DFT results

Hf2VN4 in R3m / r²SCAN (remark: the magnetic order is undecided) / magnetic moment: 0.14 μB/atom
HfSnMoTe₆ in P3, no. 143 / r²SCAN+rVV10 / magnetic moment: 0.00 μB/atom
Nb₂Mn₄Si₅ in Ibam, no. 72 / GGA-PBEsol / largest atomic magnetic moment: 1.48 Bohr magnetons / magnetization: 0.00 T / absolute spin polarisation at the Fermi level: 0.00 % / energy advantage of parallel spin alignment over the best alternative arrangement: -11 meV per magnetic atom
Cd₃InCr₈AsSe₃S₁₂ in Pm, no. 6 / HSE / theoretical VBM–CBM gap: 1.27 eV
MnCoB in Pnma, no. 62 / GGA-PBEsol / largest atomic magnetic moment: 1.92 Bohr magnetons / magnetization: 0.00 T / absolute spin polarisation at the Fermi level: 0.00 % / energy advantage of parallel spin alignment over the best alternative arrangement: -78 meV per magnetic atom
Cu3BeO4 in P42/mmc / HSE / theoretical minimum direct energy gap: 2.62 eV / D_calc: 5.61 g/cm^3 / formation energy with respect to competing phases: 21 meV/atom
Sb2SiS5 in P21 / r²SCAN+rVV10 / atomic volume: 26.2 Å³ per atom
OsTe2Cl12 in P-1 / r²SCAN+rVV10 / atomic volume: 26.6 Å³ per atom
Fr4CuGaTe4 in I222 / r²SCAN+rVV10 / magnetic moment: 0.00 μB/atom
Ti₂VCoZnSi in Cmcm, no. 63 / r²SCAN / D_calc: 5.95 g/cm^3 / formation energy with respect to competing phases: 87 meV/atom / cohesive energy: 4.60 eV/atom / D(E_F): 0.55 per eV per atom
vanadium(II) sulfide (VS) in P6₃/mmc, no. 194 / r²SCAN / largest atomic magnetic moment: 2.22 Bohr magnetons / magnetization: 0.00 T / energy advantage of parallel spin alignment over the best alternative arrangement: -352 meV per magnetic atom
Co3MnTa4Te8 in P3m1 / r²SCAN+rVV10 (remark: the magnetic order is undecided) / largest atomic magnetic moment: 2.61 Bohr magnetons / magnetization: 0.00 T / absolute spin polarisation at the Fermi level: 0.00 % / energy advantage of parallel spin alignment over the best alternative arrangement: -3 meV per magnetic atom
Sr₅As₂S₂ in C2/m, no. 12 / r²SCAN / ΔH_f: -1.76 eV/atom
YCo₃Ag₃ in P2₁/m, no. 11 / r²SCAN (remark: the magnetic order is undecided) / magnetic moment: 0.78 μB/atom
MnZnSb in P2₁/m, no. 11 / r²SCAN+rVV10 / largest atomic magnetic moment: 3.60 Bohr magnetons / magnetization: 0.00 T / absolute spin polarisation at the Fermi level: 0.00 % / energy advantage of parallel spin alignment over the best alternative arrangement: -13 meV per magnetic atom
Ca3O2 in P21/m / r²SCAN / atomic volume: 19.0 Å³ per atom
Ra₂Sb₂Te₃ in R-3m, no. 166 / HSE06 with spin-orbit coupling / offset of the lowest direct bandgap above the fundamental bandgap (HSE06 hybrid functional with spin–orbit interaction): 0.00 eV / E_g(HSE06) − E_g(HSE06+SOC): -0.53 eV / band gap calculated using HSE06 without spin–orbit coupling: 0.00 eV
Mg₂(SO₄)S in P2₁/c, no. 14 / r²SCAN+rVV10 / atomic volume: 14.0 Å³ per atom
Mo₂Ga₂C in P6₃/mmc, no. 194 / r²SCAN / theoretical VBM–CBM gap: 0.00 eV; vs experiment: band gap = 0 eV (metallic, no gap)
Sr₃PtTe₄ in P-1, no. 2 / r²SCAN / atomic volume: 34.3 Å³ per atom
VCu₃P₂ in P2₁/m, no. 11 / r²SCAN+rVV10 / D_calc: 6.44 g/cm^3 / formation energy with respect to competing phases: 108 meV/atom / cohesive energy: 4.33 eV/atom / D(E_F): 0.21 per eV per atom
PbMnZrO5 in Pbam / r²SCAN+U+rVV10 / D_calc: 6.85 g/cm^3 / formation energy with respect to competing phases: 101 meV/atom
silicon monoselenide (SiSe) in Pnma, no. 62 / optB86b-vdW / atomic volume: 20.8 Å³ per atom
GeSbSe in P-3m1, no. 164 / r²SCAN+rVV10 / atomic volume: 27.9 Å³ per atom
trigermanium tetranitride (Ge₃N₄) in I-43d, no. 220, (110) face / r²SCAN / ionization energy: 5.78 eV
Pd₃Si in I4/mcm, no. 140 / the learned potential PET-MAD, at its own relaxed structure and not DFT's / volume after relaxation with a machine learning potential: 14.30 Å³ per atom / MLIP formation energy (MLIP-relaxed structures): -0.528 eV/atom / machine-learned force field energy above the hull of competing phases at MLFF-optimised geometries: 81 meV/atom; vs experiment: Pd3Si (Pnma): formation enthalpy = -252.3 kJ/mol, or -0.65373 eV/atom
Ti₅MoC₆ in C2/m, no. 12 / r²SCAN / shear elastic modulus: 207 GPa / Young's modulus E: 498 GPa
LaSc₃Si₃ in P2₁/c, no. 14 / r²SCAN / ΔH_f: -0.80 eV/atom
Mg6Ti2O9 in C2/m / r²SCAN+U / largest atomic magnetic moment: 0.65 Bohr magnetons / magnetization: 0.00 T / energy advantage of parallel spin alignment over the best alternative arrangement: -123 meV per magnetic atom
ZnBeWMoN₄ in P3m1, no. 156 / r²SCAN / ΔH_f: -0.66 eV/atom
Co₇B in Im-3m, no. 229, double counting: fixed, bands: pbesol, kelvin: 600 / PBEsol+DMFT at 600 K with a fixed double counting / smaller of the magnetic-ion shares of the valence and conduction band edge states in DMFT, taken as 0 when no gap exists or a wide band sets it: 0.00 % / average long-lived magnetic moment of the Co atoms from DMFT: 0.97 Bohr magnetons
lithium aluminium oxide (LiAlO₂) in I-42d, no. 122 / r²SCANh / theoretical minimum direct energy gap: 7.06 eV / D_calc: 2.74 g/cm^3 / formation energy with respect to competing phases: 36 meV/atom; vs experiment: LiAlO2 (γ, P41212): density = 2.55 g/cm³